First-principles data

PbZn₄Te₅ (space group R3m)
functional: PBEsol
theoretical density: 5.974 g/cm^3
average nearest-neighbour interatomic distance: 2.672 Å
unit-cell parameter a: 4.321 Å
length of lattice vector c: 57.07 Å
average distance from the Te site to the atoms in its nearest-neighbour shell: 2.638 Å

Cu
functional: r²SCAN
theoretical density: 9.187 g/cm^3
average nearest-neighbour interatomic distance: 2.533 Å
unit-cell parameter a: 3.582 Å
d_min(Cu–any atom): 2.533 Å
experiment: density = 8.96 g/cm³ (fc cubic, 293 K), a = 3.608 Å (fcc, polycrystal, electrodeposited, 99.8% pure)

LiPdGa₂ (space group Fm3̄m)
functional: PBE
theoretical density: 7.089 g/cm^3
average nearest-neighbour interatomic distance: 2.679 Å
unit-cell parameter a: 6.187 Å
⟨dNN⟩ (Pd site, 8-fold coordination): 2.679 Å
experiment: a = 6.055 Å (diffraction)

B2 TiCu (space group Pm-3m), started as P4/mmm
functional: PBE
theoretical density: 6.295 g/cm^3
average nearest-neighbour interatomic distance: 2.673 Å
unit-cell parameter a: 3.086 Å
d_min(Cu–any atom): 2.673 Å
experiment: TiCu (amorphous): density = 6.25 g/cm³

CuZnO₂ (space group R3m)
functional: PBE
theoretical density: 5.539 g/cm^3
average nearest-neighbour interatomic distance: 1.969 Å
unit-cell parameter a: 3.236 Å
length of lattice vector c: 15.96 Å
⟨dNN⟩ (Cu site, 4-fold coordination): 1.984 Å

K₄BeP₂ (space group R3̄m)
functional: PBEsol
theoretical density: 1.720 g/cm^3
average nearest-neighbour interatomic distance: 2.720 Å
unit-cell parameter a: 5.513 Å
length of lattice vector c: 25.01 Å
⟨dNN⟩ (Be site, 2-fold coordination): 1.990 Å
experiment: a = 5.588, c = 25.132 Å (structure determination)

spinel MgCo₂O₄, started as Fd-3m
functional: PBE
theoretical density: 5.031 g/cm^3
average nearest-neighbour interatomic distance: 1.936 Å
unit-cell parameter a: 8.165 Å
d_min(Co–any atom): 1.930 Å
experiment: a = 8.13 Å (H1_1 (spinel type), diffraction)

Al2PSb (space group P-4m2)
functional: PBE
theoretical density: 3.406 g/cm^3
average nearest-neighbour interatomic distance: 2.494 Å
unit-cell parameter a: 4.140 Å
length of lattice vector c: 5.877 Å
⟨dNN⟩ (Al site, 4-fold coordination): 2.542 Å

rock-salt BaO (space group Fm3̄m)
functional: PBE
theoretical density: 5.886 g/cm^3
average nearest-neighbour interatomic distance: 2.786 Å
unit-cell parameter a: 5.572 Å
⟨dNN⟩ (Ba site, 6-fold coordination): 2.786 Å
experiment: density = 5.992 g/cm³ (rock salt, 298 K, X-ray density), a = 5.53 Å (rock salt)

ordered Mg₀.₅Zn₀.₅O (space group P3m1), P3m1 order with 33% unlike pairs
functional: PBE
theoretical density: 4.120 g/cm^3
average nearest-neighbour interatomic distance: 1.995 Å
unit-cell parameter a: 3.297 Å
length of lattice vector c: 15.63 Å

PdIrSi (space group Amm2)
functional: PBEsol
theoretical density: 12.97 g/cm^3
average nearest-neighbour interatomic distance: 2.368 Å
unit-cell parameter a: 3.708 Å
unit-cell parameter b: 11.16 Å
length of lattice vector c: 6.061 Å
average distance from the Ir site to the atoms in its nearest-neighbour shell: 2.695 Å

FeCo (space group R3̄m)
functional: PBE
theoretical density: 8.289 g/cm^3
average nearest-neighbour interatomic distance: 2.518 Å
unit-cell parameter a: 2.549 Å
length of lattice vector c: 12.26 Å
⟨dNN⟩ (Co site, 12-fold coordination): 2.534 Å
experiment: FeCo (wairauite, Pm-3m): density = 8.2 g/cm³

B2 ScCd
functional: PBE
theoretical density: 5.916 g/cm^3
average nearest-neighbour interatomic distance: 3.061 Å
unit-cell parameter a: 3.535 Å
⟨dNN⟩ (Cd site, 8-fold coordination): 3.061 Å
experiment: a = 3.513 Å (CsCl type, 298 K)

Au (space group Fm-3m), -0.75% biaxial strain in the (001) plane
functional: PBEsol
theoretical density: 19.27 g/cm^3
average nearest-neighbour interatomic distance: 2.865 Å
distance from gold to the closest atom in its first coordination shell: 2.865 Å
maximum distance from Au to its first-shell neighbors: 2.895 Å
strain perpendicular to the (001) plane: 1.336 %
experiment: unstrained Au (fcc, Fm-3m): density = 19.28 g/cm³ (293 K, X-ray diffraction)

Cu₂NBr (space group P4̄m2)
functional: PBE
theoretical density: 5.482 g/cm^3
average nearest-neighbour interatomic distance: 2.108 Å
unit-cell parameter a: 3.331 Å
length of lattice vector c: 6.033 Å
⟨dNN⟩ (Br site, 4-fold coordination): 2.628 Å

WVSe₄ (space group P6̄m2)
functional: rev-vdW-DF2
theoretical density: 7.496 g/cm^3
average nearest-neighbour interatomic distance: 2.519 Å
unit-cell parameter a: 3.310 Å
length of lattice vector c: 12.85 Å
⟨dNN⟩ (V site, 6-fold coordination): 2.491 Å

alpha-Zr (space group P6₃/mmc)
functional: PBE
theoretical density: 6.474 g/cm^3
average nearest-neighbour interatomic distance: 3.189 Å
unit-cell parameter a: 3.232 Å
length of lattice vector c: 5.172 Å
⟨dNN⟩ (Zr site, 12-fold coordination): 3.211 Å
experiment: density = 6506 kg/m³ (hcp), a = 3.23, c = 5.13 Å (hexagonal)

BiSbSe₂Cl₂ (space group P2₁/m)
functional: PBE+D3(BJ)
theoretical density: 5.715 g/cm^3
average nearest-neighbour interatomic distance: 2.778 Å
unit-cell parameter a: 7.321 Å
unit-cell parameter b: 3.979 Å
length of lattice vector c: 11.16 Å
angle β between the conventional lattice vectors a and c: 90.18 °

GaYO₃ (space group R3̄c)
functional: PBE
theoretical density: 6.055 g/cm^3
average nearest-neighbour interatomic distance: 2.037 Å
unit-cell parameter a: 5.486 Å
length of lattice vector c: 13.05 Å
⟨dNN⟩ (Y site, 3-fold coordination): 2.217 Å

V2O5 (space group I4/mmm)
functional: PBEsol
theoretical density: 2.836 g/cm^3
average nearest-neighbour interatomic distance: 1.776 Å
unit-cell parameter a: 4.934 Å
length of lattice vector c: 8.749 Å
⟨dNN⟩ (V site, 5-fold coordination): 1.789 Å
experiment: V2O5 (rhombic, Pmmn): density = 3.357 g/cm³ (291 K)

Sn2HfZrO6 (space group P4/mmm)
functional: PBEsol
theoretical density: 7.215 g/cm^3
average nearest-neighbour interatomic distance: 2.220 Å
unit-cell parameter a: 4.109 Å
length of lattice vector c: 8.221 Å
⟨dNN⟩ (Zr site, 6-fold coordination): 2.059 Å

PbB2SnO6 (space group R-3)
functional: r²SCAN
theoretical density: 6.065 g/cm^3
average nearest-neighbour interatomic distance: 1.566 Å
unit-cell parameter a: 4.988 Å
length of lattice vector c: 16.90 Å
⟨dNN⟩ (Pb site, 6-fold coordination): 2.576 Å

GdNi2Si2 (space group I4/mmm)
functional: PBEsol
theoretical density: 7.456 g/cm^3
average nearest-neighbour interatomic distance: 2.437 Å
unit-cell parameter a: 3.944 Å
length of lattice vector c: 9.474 Å
⟨dNN⟩ (Ni site, 4-fold coordination): 2.286 Å
experiment: a = 3.973, c = 9.583 Å (polycrystal, 20 K, neutron powder diffraction)

In₂AlN₂Sb (space group Pm)
functional: PBEsol
theoretical density: 5.954 g/cm^3
average nearest-neighbour interatomic distance: 2.145 Å
unit-cell parameter a: 7.882 Å
unit-cell parameter b: 3.281 Å
length of lattice vector c: 9.041 Å
angle β between the conventional lattice vectors a and c: 104.2 °

MgSnO₂ (space group P4₂mc)
functional: r²SCAN
theoretical density: 4.090 g/cm^3
average nearest-neighbour interatomic distance: 2.041 Å
unit-cell parameter a: 5.475 Å

YAlN₂ (space group P6̄m2)
functional: LDA
theoretical density: 4.427 g/cm^3
average nearest-neighbour interatomic distance: 2.135 Å
unit-cell parameter a: 3.698 Å
length of lattice vector c: 4.559 Å
⟨dNN⟩ (Y site, 5-fold coordination): 2.193 Å

Hf₃NbN₄ (space group C2/m), C2/m order with 46% unlike pairs
functional: PBE
theoretical density: 12.37 g/cm^3
average nearest-neighbour interatomic distance: 2.229 Å
unit-cell parameter a: 11.07 Å
unit-cell parameter b: 6.416 Å
length of lattice vector c: 5.501 Å
angle β between the conventional lattice vectors a and c: 109.9 °

Ag₂GaVTe₄ (space group I4̄)
functional: LDA
theoretical density: 6.195 g/cm^3
average nearest-neighbour interatomic distance: 2.603 Å
unit-cell parameter a: 6.129 Å
length of lattice vector c: 12.09 Å
⟨dNN⟩ (V site, 4-fold coordination): 2.563 Å

CuGaBr₄ (space group P2/m)
functional: PBE+D3(BJ)
theoretical density: 5.070 g/cm^3
average nearest-neighbour interatomic distance: 2.563 Å
unit-cell parameter a: 6.101 Å
unit-cell parameter b: 3.756 Å
length of lattice vector c: 6.472 Å
angle β between the conventional lattice vectors a and c: 90.41 °

Pd₂InAs (space group Pmn2₁)
functional: LDA
theoretical density: 9.817 g/cm^3
average nearest-neighbour interatomic distance: 2.557 Å
unit-cell parameter a: 3.544 Å
unit-cell parameter b: 6.184 Å
length of lattice vector c: 6.215 Å
⟨dNN⟩ (Pd site, 9-fold coordination): 2.724 Å

ordered Cd₀.₅Zn₀.₅Se (space group P3m1)
functional: PBEsol
theoretical density: 5.531 g/cm^3
average nearest-neighbour interatomic distance: 2.492 Å
unit-cell parameter a: 4.126 Å
length of lattice vector c: 6.837 Å
⟨dNN⟩ (Se site, 4-fold coordination): 2.542 Å

Pt₈Al₂Te (space group P4/mmm)
functional: PBEsol
theoretical density: 16.55 g/cm^3
average nearest-neighbour interatomic distance: 2.724 Å
unit-cell parameter a: 3.919 Å
length of lattice vector c: 11.38 Å
⟨dNN⟩ (Al site, 12-fold coordination): 2.746 Å